First-principles data

Compound  Symmetry  System  Method  Remark  Result  experimental value
NaAlAsH  P63mc  uniaxially strained by -1% along [11-20]  PBEsol  without LO-TO splitting  highest Γ-point phonon frequency 1604 cm^-1  -
ordered CuBr0.5I0.5  P42cm  -  HSE06+D3(BJ)  -  calculated bandgap 3.28 eV  -
AuAg2Zn  P4/mmm  -  PET-OMat-S (machine-learned potential)  -  arithmetic mean of the Voigt and Reuss shear moduli 23.33 GPa; Young's modulus (Voigt–Reuss–Hill average) 64.87 GPa; C11 116.2 GPa; C12 96.16 GPa; C13 87.01 GPa; C33 116.6 GPa  -
Ag2HfCl6  P-31m  -  LDA  doubtful  orientationally averaged effective hole mass (harmonic average) 1.319 mₑ  -
Ca2Y2AgAuTe6  Amm2  -  r2SCAN+D3(BJ)-ATM  -  orientationally averaged effective hole mass (harmonic average) 0.399 mₑ; highest Γ-point phonon frequency of the simulation cell 181.6 cm^-1  -
GeBiF5  C2/c  -  PBEsol  -  ΔH_f -2.21 eV per atom  -
V3Fe  Pm-3n  -  AM05  -  volume 12.1 Å3/atom  -
barium diazenide  I4/mmm  -  r2SCAN+D3(BJ)  -  basal-plane ρλ 15.00 10⁻¹⁶ Ω m²; ρλ product along [001] 7.208 10⁻¹⁶ Ω m²  -
LaCdSi  Cmcm  -  PBEsol  -  volume 24.1 Å3/atom  -
La2Y2O4TeSe  Amm2  +2% (001) biaxial strain, out-of-plane dimension fixed  MACE-MPA-0+D3(BJ) (machine-learned potential)  -  energy difference ΔE with respect to the unstrained lattice 10.32 meV/atom; average in-plane normal stress (+ tensile, − compressive) 4.054 GPa  -
W6IrAl  Pm-3  -  LDA  -  ΔH_f -0.06 eV per atom  -
Cs2PbBr4  C2/m  (010) biaxial strain, ε = +1%  PET-OMat-S (machine-learned potential)  -  volume 43.0 Å3/atom  -
CdSbP  C2  -  r2SCAN  without LO-TO splitting  highest Γ-point phonon frequency 419 cm^-1  -
Ag2HgGeS2Te2  C2  uniaxially strained by -1.5% along [010]  HSE06  -  calculated bandgap 0.75 eV  -
ordered CaLaAgSe0.5S2.5  Cm  -  PBEsol  doubtful  static k value 17.2  -
Ti5Ta  P-62m  -  EAM (force field)  without LO-TO splitting  highest Γ-point phonon frequency 279 cm^-1  -
Ge3C  P63mc  -  OFR2  -  volume 17.0 Å3/atom  -
ZnGa2SnN4  I-4  -  PET-OMAD-S+D3(BJ) (machine-learned potential)  -  minimum optical phonon frequency ω_min at the Γ point (imaginary modes negative) 151.4 cm^-1; average κ_L at 300 K 56.62 W/(m·K); κ_ph(300 K) perpendicular to the c axis 57.85 W/(m·K); c-axis lattice thermal conductivity at 300 K 54.16 W/(m·K); Tr(κ_L)/3 at 300 K with zero isotopic mass variance 63.36 W/(m·K)  -
D03 Ta3W  Fm-3m  -  rSCAN  -  calculated bandgap 0.00 eV  -
TaAl2  P6222  at a pressure of 10 GPa  rVV10  -  near-Fermi-level density of states (DOS, window half-width ≈ 0.2 eV) 0.670 states/eV per atom  -
CaCdCu4  F-43m  -  vdW-DF3-opt2  -  ΔH_f -0.17 eV per atom  -
ordered YTe1.25Se0.75  Fmm2  -  PET-MAD-S 1.6 (machine-learned potential)  -  bulk modulus K 63 GPa  -
PtCd3  C2/m  -  r2SCAN  -  volume 18.8 Å3/atom  -
ordered Sn0.4Ge0.6S0.4Se0.6  R3m  uniaxially strained by -0.75% along [0001]  LDA  doubtful: it relaxed to a cell whose proportions differ from the given one's by over 8%  energy difference ΔE with respect to the unstrained lattice 0.186 meV/atom; uniaxial stress (tension positive) -0.359 GPa  -
kesterite Cu2ZnSnSe4  I-4  -1% biaxial strain in the (001) plane  r2SCAN  -  energy difference ΔE with respect to the unstrained lattice 1.067 meV/atom; average in-plane normal stress (+ tensile, − compressive) -0.755 GPa  -
Ca10CuAg  I4/mmm  +2.4% (110) biaxial strain, out-of-plane dimension fixed  PBEsol  -  minimum optical phonon frequency ω_min at the Γ point (imaginary modes negative) 43.49 cm^-1  -
NaPd3B  P6/mmm  -  HSE06  -  C33 277.2 GPa; C44 1.19 GPa; VRH Poisson's ratio 0.402  -
BeHg3Te3S  R3m  -  r2SCAN+SOC  -  ΔH_f -0.28 eV per atom  -
cadmium monoxide  R3m  uniaxially strained by +1% along [0001]  PBEsol  without LO-TO splitting  highest Γ-point phonon frequency 450 cm^-1  unstrained CdO (rocksalt, Fm-3m): highest zone-centre phonon = 262 cm⁻¹ (infrared measurements)
HgHfO3  R-3c  -  r2SCAN  -  m_e* 0.38 mₑ  -
ordered In0.25Ga0.25Al0.5P  Amm2  -  PBEsol  without LO-TO splitting  highest Γ-point phonon frequency 434 cm^-1  -
wurtzite magnesium telluride  -  at a pressure of 4 GPa  HSE06  -  volume 30.9 Å3/atom  MgTe (P63mc) at ambient pressure: volume = 32.42 Å³/atom (diffraction)